Simulation summary

Calculations on Ag3 As1 S4 [Pmn2_1] with DFT-r2SCAN (remark: without LO-TO splitting) yield a top zone-centre optical mode of 385 cm⁻¹.
Calculations on Cs2 Sn1 Te4 Zn1 [I-42m] with DFT-HSE06 yield a formation energy per atom of -0.77 eV per atom.
Calculations on Al2 Mo1 [Pmmn] with MACE-MPA-0 (machine-learned potential) yield an atomic volume of 15.2 A^3/atom.
Calculations on B1 C4 Cu1 N4 [P-43m] (+1.2% biaxial strain in the (111) plane) with PET-OMAD-S (machine-learned potential) yield an atomic volume of 15.5 A^3/atom.
When BaC2 (I4/mmm) is measured, the highest zone-centre phonon is 1831 cm⁻¹ (powder, Raman). Calculations on BaC2 [C2/m] with r2SCAN+D3(BJ)-ATM (remark: without LO-TO splitting) yield a top zone-centre optical mode of 1905 cm⁻¹.
Calculations on O3 Sr1 Zn2 [Immm] (-1.5% biaxial strain in the (001) plane) with DFT-r2SCAN yield a strain energy per atom of 3.753 meV/atom and an average in-plane normal stress (+ tensile, − compressive) of -3.146 GPa.
Calculations on AlB2-type CrB2 (+2.25% biaxial strain in the (11-20) plane) with DFT-HSE06 yield a net magnetic moment μ of 0.79 μ_B/atom.
With DFT-HSE06, we obtain for Mg3Sc2Ru [P4/mmm] (remark: doubtful: it includes the strain energy of another functional's geometry) a formation energy per atom of -0.35 eV per atom.
With PET-OMAD-S (machine-learned potential), we obtain for InGa3As4 [Pmm2] (-0.5% biaxial strain in the (010) plane) (remark: without LO-TO splitting) a top zone-centre optical mode of 257 cm⁻¹.
With DFT-r2SCAN, we obtain for Co1 Ni2 Si6 [P-3m1] a formation energy per atom of -0.41 eV per atom.
With BEEF-vdW, we obtain for Hf1 N3 Zr2 [P-6m2] an atomic volume of 12.0 A^3/atom.
Calculations on Br3 I1 O4 Y4 [Cm] with MACE-MPA-0+D3(BJ) (machine-learned potential) yield a bulk modulus B of 32 GPa.
With DFT-PBEsol, we obtain for TiNbGe [Pmmn] (on the lattice of TiMoGe) a calculated E_g of 0.00 eV.
Calculations on Al1 Li1 Sc1 Zn1 [F-43m] with PET-OMAD-S (machine-learned potential) yield a formation energy per atom of -0.30 eV per atom.
With r2SCAN-L, we obtain for RbMoTeO6 [P312] an atomic volume of 16.8 A^3/atom.
Calculations on Mo1 Ru1 [P-6m2] with DFT-PBEsol yield a basal-plane resistivity scaling figure of merit (ρ_0λ) of 5.377 10⁻¹⁶ Ω m² and an out-of-plane (c-axis) ρλ product of 7.195 10⁻¹⁶ Ω m².
With WC, we obtain for Al1 Mn1 Os1 [P4/nmm] (remark: doubtful: it includes the strain energy of another functional's geometry) a formation energy per atom of -0.20 eV per atom.
Calculations on Cs1 Hg1 Na1 S2 [I-4m2] with DFT-PBEsol yield a calculated E_g of 0.89 eV.
Calculations on MgAu2ZnGa [P3m1] with DFT-PBEsol (remark: without LO-TO splitting) yield a top zone-centre optical mode of 279 cm⁻¹.
With DFT (LDA), we obtain for tialite (Al2TiO5) (+1% uniaxial strain along [001]) a calculated lowest direct bandgap of 3.244 eV.
With vdW-DF-cx, we obtain for F2 O6 P2 Zr1 [P-3m1] (remark: without LO-TO splitting) a top zone-centre optical mode of 1097 cm⁻¹.
Calculations on Ca1 Cd1 Cl2 O2 Pb1 [Cm] with DFT-r2SCAN yield a density of 5.267 g/cm^3, a mean NN distance of 2.363 Å, an a of 12.49 Å, a lattice parameter b of 3.828 Å, a c-axis length of 7.248 Å and a ∠(a, c) of the conventional cell of 122.7 deg.
With DFT-PBEsol, we obtain for Ag1 Li1 O1 [Cmmm] a polycrystalline transverse sound velocity of 2.534 km/s and a θ_D^el of 369.6 K.
Calculations on Ca1 O1 [Cmcm] with rigid-ion Morse (force field) yield a relative energy (rocksalt phase = 0) of 109.5 meV/atom.